DFT results

Formula, Space group, System, Theory, Remark, Calculated band gap Eg [eV], experimental value
HRhS2, Pmn21, "+1.6% biaxial strain in (010), no Poisson relaxation", HSE06+D3, -, 1.43, -
GaGeIn2Zn2, P1, -, HSE06, -, 0.00, -
As3MnNi4Y2, P-4m2, cell parameters taken from Y2MnNi4P3, MS1, -, 0.00, -
B8 barium oxide, -, -, HSE06, -, 3.83, BaO (Fm-3m): band gap 4.2 eV (single crystal)
SiO2, Cc, -, DD-PBE0, -, 10.33, SiO2 (phase not stated): band gap 9.0 eV (indirect)
CaCd2AsSb, P3m1, -, PBEsol, doubtful: the gap is so narrow that the bands may be crossed or inverted, 0.03, -
MgTe3Zn2, Imm2, -, HSEsol, -, 2.46, -
Bi4SbY5, I4/m, -, HSE06, -, 0.00, -
GePb3Se4, C2/m, -, LDA, -, 0.00, -
lead metastannate, Pm-3m, cell parameters taken from PbTiO3, HSE06, -, 3.62, "unstrained PbSnO3 (Fd-3m): band gap 2.8 eV (powder, UV-vis diffuse reflectance)"
VTe, Cmcm, -, AM05, -, 0.00, -
C4H12I4N2, P-1, pressurized to 6 GPa, HSE06, -, 2.46, -
CoCuIrW, F-43m, pressurized to 2 GPa, PBEsol+DMFT, -, 0.00, -
AsGa5InSb5, P3m1, -, PBEsol0, -, 1.14, -
BaCaO6Ti2, Pmm2, biaxially strained by +2.4% in the (100) plane, HSE06, -, 4.05, -
LiAg2SbSe4, P-42m, -, PBEsol, -, 0.55, -
cubic antiperovskite Ca3GeO, Pm-3m, pressurized to 1 GPa, HSE06, -, 0.51, "Ca3GeO (Imma): optical gap 0.8 eV (from a Tauc plot for a direct gap, at room temperature, by diffuse reflectance, on a pressed powder)"
Au3Cd4, I4/mmm, -, HSE12s, -, 0.00, -
C3SiTaTi5, P3m1, -, LDA, -, 0.00, -
Br4InOW, C2/m, "-4.5% biaxial strain in (100), no Poisson relaxation", rev-vdW-DF2, -, 0.00, -
Al3AuGe2In3, P-62m, biaxially strained by -2.4% in the (10-10) plane, HSE06, -, 0.00, -
Cu4O3, I41/amd, under uniaxial strain of +0.75% in the [100] direction, PBEsol, -, 0.00, "Cu4O3 (I41/amd): band gap 1.5 eV (film, optical absorption)"
CuGa2V, P4/mmm, -, HSE06, -, 0.00, -
CrV5W2, I4/mmm, pressurized to 12 GPa, WC, -, 0.00, -